First-principles data

formula  space group  case  functional  remark  result  measured
indium gallium zinc oxide  Imma  -  HSE06 hybrid DFT  -  calculated electronic band gap 3.39 eV  ZnInGaO4 (R-3m): band gap 3.27 eV (powder, optical gap)
thorium tetraboride  P4/mbm  start: r²SCAN  G0W0@r2SCAN  -  τ$_{e}$ at 2 eV (G₀W₀) 10.7 fs; inelastic mean free path of electrons at 2 eV from one-shot GW 3.1 nm; hot-hole lifetime at 2 eV (G0W0) 11.5 fs; hole λ$_{inel}$ (2 eV, G₀W₀) 3.5 nm; inelastic mean free path of electrons at 5 eV from one-shot GW 0.6 nm  -
Pt3In2Sb  P212121  -  r2SCAN+rVV10  -  crystallographic density D$_{x}$ 13.54 g cm⁻³; decomposition energy ΔE$_{d}$ (compound minus competing phases) 183 meV atom⁻¹; energy of cohesion 4.77 eV atom⁻¹; N(E$_{F}$) 0.34 per eV per atom  -
OsO$_{2}$Br$_{2}$  I4/mmm  -  r2SCAN+rVV10  -  net magnetic moment μ 0.00 μB/atom  -
PdAgAu2  P4/mmm  (212) surface  r2SCAN meta-GGA  -  surface energy 1.19 J/m2  -
Sr$_{4}$Ga$_{10}$Sn$_{13}$  I-43m  (110) face  r2SCAN meta-GGA  -  surface energy 0.59 J/m2  -
K3WN3  Cmcm  temperature: 600, bands: hse06, carriers: holes, doping: 19  r2SCAN's bands fitted to HSE06's (with spin-orbit coupling)  -  HSE06 band gap of the underlying bands, including spin–orbit coupling 2.47 eV  -
CuZn$_{2}$Au$_{3}$Si$_{2}$Te$_{8}$  P-4  -  r2SCAN meta-GGA  -  average volume per atom 28.6 A^3/atom  -
Zr$_{5}$Al$_{3}$C$_{7}$  P3m1  -  r2SCAN meta-GGA  -  shear modulus G 162 GPa; modulus of elasticity 386 GPa  -
Se$_{8}$S  C2  -  r2SCAN+rVV10  -  average volume per atom 26.6 A^3/atom  -
CaNd$_{3}$Te$_{4}$  Cmmm  -  r2SCAN meta-GGA  -  spectral width of the transparent region above the lowest plasmon frequency 0.00 eV; energy width of the hyperbolic regime 0.00 eV; C* value in CIELAB colour space 18; lightness L* 39; CIE a* 10; CIE b* -15  -
Pb$_{2}$BiSn$_{2}$PTe$_{4}$  Cm  (101) face  r2SCAN meta-GGA  -  surface energy 0.25 J/m2  -
AlGe$_{2}$Si$_{2}$As  P3m1  -  r2SCAN meta-GGA  -  crystallographic density D$_{x}$ 3.83 g cm⁻³; decomposition energy ΔE$_{d}$ (compound minus competing phases) 58 meV atom⁻¹; energy of cohesion 4.08 eV atom⁻¹  -
Sr$_{2}$CaTi$_{3}$Pd$_{6}$Sb$_{6}$  P3m1  -  r2SCAN meta-GGA  without scattering by electrons  a-axis lattice thermal conductivity at 300 K (r2SCAN, phonon BTE) 3.98 W m-1 K-1; lattice thermal conductivity along the b axis at 300 K (BTE, r2SCAN) 3.98 W m-1 K-1; lattice thermal conductivity κ$_{L}$ in the c direction at 300 K from the phonon BTE with the r2SCAN functional 1.56 W m-1 K-1; average lattice thermal conductivity κ$_{L}$ at 300 K without isotope scattering (Boltzmann transport equation, r2SCAN) 3.21 W m-1 K-1; lattice contribution to the thermal conductivity at 300 K, maximized over direction (Boltzmann equation, r2SCAN functional) 3.98 W m-1 K-1  -
CaN4  I4/mmm  -  r2SCAN meta-GGA  -  average volume per atom 13.5 A^3/atom  -
Tl2Mg3Te4  Ibam  -  DD-r2SCANH with spin-orbit coupling  -  calculated electronic band gap 2.13 eV  -